HSEsol gives Li5Te2Br in R3m a magnetization M of 0.0 μB/atom.

DFT-r2SCAN gives BaMgSi in P2₁/m, no. 11 a magnetization M of 0.0 μB/atom.

DFT-r2SCAN predicts that FeU2N2 in I4/mmm has a magnetization M of 0.6 μB/atom.

r2SCAN+rVV10 gives Tl₂O in P3̄m1, no. 164 a magnetization M of 0.0 μB/atom.

DFT-r2SCAN gives Zr₆MnBi₂ in P6̄2m, no. 189 a magnetization M of 0.0 μB/atom.

DFT-r2SCAN gives kagome Fe₃Sn₂ a magnetization M of 1.5 μB/atom. In the lab, Fe3Sn2 (R-3m) shows a net moment of 1.18 μB/atom (roughly, at 5 K).

r2SCAN+rVV10 gives Ag₂HgBr₄ in Fd3̄m, no. 227 a magnetization M of 0.0 μB/atom.

DFT-r2SCAN predicts that LaBe₂H₇ in R3̄, no. 148 has a magnetization M of 0.0 μB/atom.

r2SCAN+rVV10 predicts that K₂CrCl₄ in P4/mmm, no. 123 has a magnetization M of 0.0 μB/atom.

DFT-r2SCAN gives TiFeCoGe in P4/nmm a magnetization M of 0.0 μB/atom.

r2SCAN+rVV10 predicts that Sc2GeF8 in P4/nmm has a magnetization M of 0.0 μB/atom.

DFT-r2SCAN gives wurtz-kesterite Cu₂ZnGeSe₄ a magnetization M of 0.0 μB/atom.